Simulation summary

[LDA] ordered PbS0.5Se0.5 [P4/nmm, #129], P = 1.5 GPa: volume = 25.1 A^3/atom
[MACE-MPA-0+D3(BJ) (machine-learned potential)] ordered InP0.375As0.625 [P2, #3]: volume = 27.6 A^3/atom
[SCAN] InF3 [R-3c, #167]: volume = 14.3 A^3/atom; vs measured: volume = 15.19 Å³/atom (diffraction)
[LDA] FeCo [Cm, #8], +2.4% uniaxial strain parallel to [100]: magnetic moment = 2.21 μ_B/atom; vs measured: unstrained FeCo (Pm-3m): saturation moment per atom = 2.42 μB (ordered alloy)
[PET-MAD-S 1.6 (machine-learned potential)] Y5Si3Ge [P63/mcm, #193]: elastic stiffness coefficient c44 = 41.97 GPa, νH = 0.227, longitudinal acoustic velocity (polycrystalline average) = 5.050 km/s, transverse sound velocity vt of the polycrystalline aggregate = 3.001 km/s, θD from elastic constants = 344.2 K
[mBJ] AlBN2 [P3m1, #156] (remark: doubtful): electron band mass = 1.13 mₑ
[LDA] ordered Hf0.25Zr0.75S2 [I-42m, #121]: calculated electronic band gap = 0.78 eV
[MACE-MPA-0 (machine-learned potential)] AlGa2As3 [Cm, #8]: formation energy = -0.40 eV per atom
[PBE] ZnSiO3 [C2/m, #12], +1% uniaxial strain parallel to [010]: maximum first-shell bond length around silicon = 1.987 Å, mean lateral strain ε_lat = -0.197 %
[PBEsol] monoclinic AlGaO3, +3% [010] uniaxial strain, lateral dimensions fixed: electron band mass = 0.29 mₑ
[PBEsol] FeRuLu2Si2 [P-4m2, #115]: volume = 17.1 A^3/atom
[PBE] SnSb [P4/mmm, #123], +1.5% [110] uniaxial strain, lateral dimensions fixed: mean NN distance = 3.110 Å, minimum first-shell distance around Sb = 3.110 Å, maximum first-shell bond length around antimony = 3.115 Å
[SevenNet-l3i5 (machine-learned potential)] InSc2BN4 [Cmmm, #65]: volume = 11.0 A^3/atom
[PET-OMAD-S (machine-learned potential)] Li2PbNBi [P4mm, #99]: wavenumber of the lowest-lying optical phonon at the Brillouin zone centre (negative if imaginary) = -82.39 1/cm
[optB88-vdW] Sn3MgO4 [P4mm, #99]: electron band mass = 0.48 mₑ
[PET-OMat-S (machine-learned potential)] Ba4As3 [I-43d, #220], -3% uniaxial strain parallel to [001]: volume = 35.8 A^3/atom